At the HSE level, CoNiAl4 in No. 123 shows an atomic volume of 14.8 Å³/atom.
At the GGA-PBEsol level, Nb2GaAl3 in No. 166 (P = 3 GPa) shows an atomic volume of 15.1 Å³/atom.
According to GGA-PBEsol, ZnGa2SiAs2P2 in No. 42 has an atomic volume of 20.6 Å³/atom.
At the PET-MAD-S 1.6 (machine-learned potential) level, In2Al3P2As3 in No. 160 shows an atomic volume of 24.0 Å³/atom.
According to PET-OMAD-S (machine-learned potential), MgLu2HfO6 in No. 148 has an atomic volume of 12.6 Å³/atom.
According to r²SCAN, TaMo5 in No. 2 has an atomic volume of 16.0 Å³/atom.
At the AM05 level, ScHfPtZn in P4mm shows an atomic volume of 17.5 Å³/atom.
According to r2SCAN+rVV10, GeSi3 in No. 187 has an atomic volume of 20.6 Å³/atom.
At the LDA level, Ta2CoRu5 in No. 139 shows an atomic volume of 13.7 Å³/atom.
According to SOGGA11, In3GaPAs3 in Amm2 has an atomic volume of 26.7 Å³/atom.
At the PET-OMAD-S (machine-learned potential) level, Ba2TeO in No. 123 shows an atomic volume of 33.7 Å³/atom. In the lab, Ba2TeO (P4/nmm) shows a volume of 31.49 Å³/atom (200 K, diffraction).
According to PET-OMat-S (machine-learned potential), hexagonal CdSe (biaxial ε_∥ = +1%, (10-10) plane) has an atomic volume of 30.2 Å³/atom. Experiment gives unstrained CdSe (P63mc) a volume of 28.05 Å³/atom (diffraction).
According to CAM-B3LYP, MgGeSe2 in No. 164 has an atomic volume of 22.3 Å³/atom.
At the rev-vdW-DF2 level, ZrVAg in No. 129 shows an atomic volume of 17.6 Å³/atom.
At the HSE level, tetragonal zircon BiVO4 (+0.8% [100] uniaxial strain) shows an atomic volume of 14.3 Å³/atom. When unstrained BiVO4 (I41/amd) is measured, the volume is 14.63 Å³/atom (diffraction).
At the r²SCAN level, Ba2SrNAs in No. 123 shows an atomic volume of 30.0 Å³/atom.
According to HSE, AgCu in R-3m has an atomic volume of 15.1 Å³/atom.
At the PET-OMAD-S (machine-learned potential) level, Cd5SSeTe3 in No. 160 (-1.6% [0001] uniaxial strain) shows an atomic volume of 30.8 Å³/atom.
According to HSE, Cd2HgS2Te in No. 119 has an atomic volume of 28.7 Å³/atom.
At the LDA level, V2MoTe6 in No. 12 (-1.5% [010] uniaxial strain) shows an atomic volume of 23.7 Å³/atom.
At the optB88-vdW level, In3GaSbAs3 in No. 156 shows an atomic volume of 30.1 Å³/atom.
At the r2SCAN+D3(BJ) level, BiSF in No. 62 shows an atomic volume of 18.7 Å³/atom.
At the r²SCAN level, InB3N4 in No. 115 shows an atomic volume of 7.8 Å³/atom.
At the HSE06+D3(BJ) level, SnClBr3 in No. 9 shows an atomic volume of 29.7 Å³/atom.
According to GGA-PBEsol, SnSi3Ge2N8 in No. 6 has an atomic volume of 12.0 Å³/atom.
According to r²SCAN, MgRh2PdB in No. 123 has an atomic volume of 13.8 Å³/atom.
According to LDA, ZnHgPb2O6 in R3 has an atomic volume of 13.0 Å³/atom.
According to AM05, Sr4Zn in No. 139 has an atomic volume of 38.9 Å³/atom.
At the GGA-PBEsol level, CsCl-type YCd shows an atomic volume of 25.1 Å³/atom. Experimentally, YCd (Pm-3m) has a volume of 25.72 Å³/atom (diffraction).
At the MACE-MPA-0 (machine-learned potential) level, Rh3Ga in No. 221 shows an atomic volume of 14.3 Å³/atom.
At the r2SCAN+D3(BJ)-ATM level, zinc-blende GaP in F-43m shows an atomic volume of 20.0 Å³/atom. Experiment gives it a volume of 20.24 Å³/atom (diffraction).
According to PET-OMAD-S (machine-learned potential), Sr2AuO2F in No. 166 has an atomic volume of 18.8 Å³/atom.